[RPBE] HgZnSeTe [R3m] (remark: without LO-TO splitting): highest phonon wavenumber at q = 0 (without LO–TO splitting) = 187 1/cm
[GGA-PBEsol] Mg2ZnO3 [Immm], (010)-plane biaxial strain: -2.4%, cell clamped out of plane (remark: without LO-TO splitting): highest phonon wavenumber at q = 0 (without LO–TO splitting) = 536 1/cm
[GFN1-xTB (tight binding)] Ni4GeSi3 [Pm] (remark: doubtful: it relaxed to a cell whose proportions differ from the given one's by over 8%; without LO-TO splitting): highest phonon wavenumber at q = 0 (without LO–TO splitting) = 296 1/cm
[PET-MAD-S 1.6 (machine-learned potential)] CsCl-type LuMg (remark: without LO-TO splitting): highest phonon wavenumber at q = 0 (without LO–TO splitting) = 220 1/cm
[GGA-PBEsol] theta-TaN [P-6m2], +2.4% [0001] uniaxial strain (remark: without LO-TO splitting): highest phonon wavenumber at q = 0 (without LO–TO splitting) = 516 1/cm
[DFT-LDA] SnS2O6 [Pa-3] (remark: without LO-TO splitting): highest phonon wavenumber at q = 0 (without LO–TO splitting) = 961 1/cm
[GGA-PBE] hexagonal WC (remark: without LO-TO splitting): highest phonon wavenumber at q = 0 (without LO–TO splitting) = 601 1/cm
[GFN1-xTB (tight binding)] AlB7As8 [Imm2] (remark: without LO-TO splitting): highest phonon wavenumber at q = 0 (without LO–TO splitting) = 1067 1/cm
[GGA-PBEsol] Al8As7Sb [Pmm2] (remark: without LO-TO splitting): highest phonon wavenumber at q = 0 (without LO–TO splitting) = 378 1/cm
[PET-OMAD-S+D3(BJ) (machine-learned potential)] trigonal Te [P3121], +3.6% biaxial strain in the (0001) plane, other dimensions held (remark: without LO-TO splitting): highest phonon wavenumber at q = 0 (without LO–TO splitting) = 100 1/cm [experiment: unstrained Te (crystalline tellurium, P3121): highest zone-centre phonon 142 cm⁻¹ (Raman scattering)]
[r2SCAN meta-GGA] CuSe [P42/mmc] (remark: without LO-TO splitting): highest phonon wavenumber at q = 0 (without LO–TO splitting) = 245 1/cm [experiment: CuSe (hexagonal CuSe, P63/mmc): highest zone-centre phonon 262 cm⁻¹ (powder, micro-Raman spectroscopy)]
[GFN1-xTB (tight binding)] Ti2CN [P4/mmm] (remark: without LO-TO splitting): highest phonon wavenumber at q = 0 (without LO–TO splitting) = 503 1/cm
[SevenNet-l3i5+D3(BJ) (machine-learned potential)] Li2TaNbO6 [P4mm] (remark: without LO-TO splitting): highest phonon wavenumber at q = 0 (without LO–TO splitting) = 932 1/cm
[SevenNet-0 (machine-learned potential)] NbTiCo4 [F-43m] (remark: without LO-TO splitting): highest phonon wavenumber at q = 0 (without LO–TO splitting) = 358 1/cm
[PET-OMat-S (machine-learned potential)] SnGeSi6 [P-42m], +1.5% [110] uniaxial strain (remark: without LO-TO splitting): highest phonon wavenumber at q = 0 (without LO–TO splitting) = 460 1/cm
[PBE+D3(BJ)] CuBr [P4/nmm], in the CuI lattice (remark: without LO-TO splitting): highest phonon wavenumber at q = 0 (without LO–TO splitting) = 146 1/cm [experiment: unstrained CuBr (F-43m): highest zone-centre phonon 135 cm⁻¹ (77 K, inelastic neutron scattering)]